Calculated properties

scheelite calcium tungstate (-1% uniaxial deformation along [001]) was studied in RS-DDH, where its calculated band gap equals 6.7 eV.

In experiments on Al2Se3 (α), the band gap is 3.1 eV. Within r²SCAN0, Al2Se3 (Cm) is found to have a calculated band gap of 3.1 eV.

monoclinic In₃AlNP₃ (No. 8) was studied in DFT-HSE06, where its calculated band gap equals 0.5 eV.

Within DFT-HSE06, monoclinic BiLa₃O₃ (No. 12) is found to have a calculated band gap of 1.1 eV.

Ga5N4P (Imm2) was studied in r²SCAN-L, where its calculated band gap equals 0.0 eV.

Within DFT-HSE06, ScZrTi2Sb2 (I4mm) is found to have a calculated band gap of 0.0 eV.

In experiments on TiO2 (anatase, I41/amd), the band gap is 3.21 eV (indirect). Within DFT-HSE06, TiO2 (Pna21) is found to have a calculated band gap of 5.0 eV.

Within SCAN0, orthorhombic ordered Ga₀.₅Al₀.₅As₀.₅Sb₀.₅ (No. 26) (under biaxial strain of +0.5% in the (100) plane) is found to have a calculated band gap of 1.6 eV.

Experimentally, unstrained LaScO3 (Pnma) has a band gap of 6.0 eV (onset of optical conductivity). Within SCAN+rVV10, orthorhombic lanthanum scandate (No. 62) (under biaxial strain of -0.8% in the (001) plane) is found to have a calculated band gap of 4.5 eV.

monoclinic ZrTe₂Cl₂ (No. 12) was studied in r²SCAN+D3(BJ), where its calculated band gap equals 0.0 eV.

Within GLLB-SC, tetragonal ordered In₀.₂₅Ga₀.₂₅Al₀.₅N (No. 121) (under biaxial strain of +1.2% in the (001) plane) is found to have a calculated band gap of 3.3 eV.

Within M06, trigonal Hf₂NaN₃ (No. 164) (under biaxial strain of +0.5% in the (0001) plane) is found to have a calculated band gap of 3.8 eV.

Within DFT-HSE06, monoclinic Sn₂AgCsO₃ (No. 5) is found to have a calculated band gap of 1.9 eV.

Within DD-r²SCANH+SOC, monoclinic ordered CaLaAgSe₀.₅S₂.₅ (No. 8) is found to have a calculated band gap of 2.1 eV.

Within WC, Zn4Pb2Se4TeS (Cm) is found to have a calculated band gap of 1.2 eV.

Within DFT (LDA), tetragonal GaAu₂Y₃ (No. 123) (uniaxial [100] strain of +1.5%, laterally clamped) is found to have a calculated band gap of 0.0 eV.

Al2B3N4As (Imm2) was studied in DFT (LDA) (remark: doubtful: the gap is so narrow that the bands may be crossed or inverted), where its calculated band gap equals 0.0 eV.

Within r²SCAN+rVV10, monoclinic BaGe₂P₂ (No. 12) is found to have a calculated band gap of 0.0 eV.

tetragonal Na₄Cs₄PoTe₃ (No. 107) was studied in r²SCAN+SOC, where its calculated band gap equals 2.0 eV.

Within DFT-PBEsol, half-Heusler YPdSb (F-43m) (-2.4% biaxial strain in the (001) plane) (remark: doubtful: the gap is so narrow that the bands may be crossed or inverted) is found to have a calculated band gap of 0.1 eV.

In experiments on Sr3SiO (Pnma), the optical gap is 0.84 eV (from a Tauc plot for a direct gap, at room temperature, by diffuse reflectance, on a pressed powder). orthorhombic Sr₃SiO (No. 74) was studied in DFT-r2SCAN, where its calculated band gap equals 0.4 eV.

TiVP (P-62m) was studied in DFT-PBEsol, where its calculated band gap equals 0.0 eV.

Experiment gives Sc2O3 (cubic, Ia-3) a band gap of 6.0 eV. Within DFT-HSE06, rhombohedral scandium oxide (No. 148) is found to have a calculated band gap of 5.9 eV.

Within vdW-DF3-opt1, tetragonal ordered HgTe₀.₅Se₀.₅ (No. 115) is found to have a calculated band gap of 0.0 eV.

In the lab, unstrained Sr2Ta2O7 (Cmcm) shows a band gap of 4.5 eV. orthorhombic strontium pyrotantalate (No. 63) ([100], [001] shear strain component = +3.38%) was studied in DFT-HSE06, where its calculated band gap equals 4.4 eV.

monoclinic Zn₃SSeTe (No. 8) ([001], [010] shear strain component = +3.38%) was studied in DFT-PBEsol, where its calculated band gap equals 1.0 eV.

triclinic VCsOBrCl₃ (No. 1) (under biaxial strain of +1% in the (100) plane) was studied in N12-SX, where its calculated band gap equals 2.2 eV.

monoclinic ordered In₀.₇₅Al₀.₂₅Sb₀.₇₅As₀.₂₅ (No. 8) was studied in DFT-HSE06, where its calculated band gap equals 0.5 eV.

Bi2WO6 (Aea2) (-0.75% uniaxial strain along [010]) was studied in CAM-B3LYP, where its calculated band gap equals 6.2 eV.

Within AM05, Ti2Pt2GeSi (R3m) (-0.75% uniaxial strain along [0001]) is found to have a calculated band gap of 0.8 eV.

Within r²SCAN+D3(BJ), monoclinic Sb₃AsS₂Se₄ (No. 8) is found to have a calculated band gap of 0.5 eV.

Measurements on YCuOSe (P4/nmm) find an optical gap of 2.58 eV (polycrystal, bulk). YCuOSe (P4/nmm) was studied in DFT-HSE06, where its calculated band gap equals 2.4 eV.